Calculated properties

formula; space group; system; measured; method; result
Al5NP3As; R3m; cell parameters taken from Ga5NP3As; -; hybrid DFT (HSE06); theoretical direct gap Eg,dir 0.730 eV
PbSbO2I; I4mm; -; PbSbO2I (alloy, I4/mmm): band gap = 2.48 eV (UV/Vis diffuse reflectance); evGW0@r2SCAN; theoretical direct gap Eg,dir 2.882 eV
ScTlSe2; P63/mmc; -; -; optB88-vdW; theoretical direct gap Eg,dir 1.251 eV
Ag2CdGeSe3Te; Cm; -; -; HSEsol; "theoretical direct gap Eg,dir 0.660 eV; direction-averaged hole mass mh (harmonic mean) 0.209 m₀"
GeSi3; R3m; -0.8% biaxial strain in the (0001) plane; -; PBE0; theoretical direct gap Eg,dir 2.667 eV
La3NbO7; Cmcm; -; -; B3LYP; theoretical direct gap Eg,dir 4.921 eV
SnSi2Ge3; I-4m2; -; -; hybrid DFT (HSE06); theoretical direct gap Eg,dir 0.793 eV
BaVPO6; P312; cell parameters taken from BaVAsO6; -; PBEsol+U; theoretical direct gap Eg,dir 1.693 eV
NaTlS; P4/nmm; -; -; DD-RSH-CAM; theoretical direct gap Eg,dir 1.991 eV
Rb2YScS4; P-3m1; on the lattice of Cs2YScS4; -; DFT (PBEsol); theoretical direct gap Eg,dir 2.441 eV
Cd8SeTe7; P-42m; on the lattice of Hg8SeTe7; -; HISS; theoretical direct gap Eg,dir 1.861 eV
CBiO3; R-3m; -; -; HSE06+D3; theoretical direct gap Eg,dir 2.731 eV
ordered MgSe0.25Te0.75; R3m; biaxial ε∥ = -2.4%, (0001) plane; -; DSH; theoretical direct gap Eg,dir 3.487 eV
Na3Sr3AsSb2; P-62m; -; -; WC; theoretical direct gap Eg,dir 0.911 eV
NaIn3Sb2Te2; P-4m2; -; -; DFT (r2SCAN); theoretical direct gap Eg,dir 0.479 eV
cadmium silicon phosphide chalcopyrite; -; +1.5% uniaxial strain parallel to [100]; unstrained CdSiP2 (chalcopyrite, I-42d): smallest direct gap = 2.71 eV (90 K, thermoreflectance); DD-PBE0; theoretical direct gap Eg,dir 1.848 eV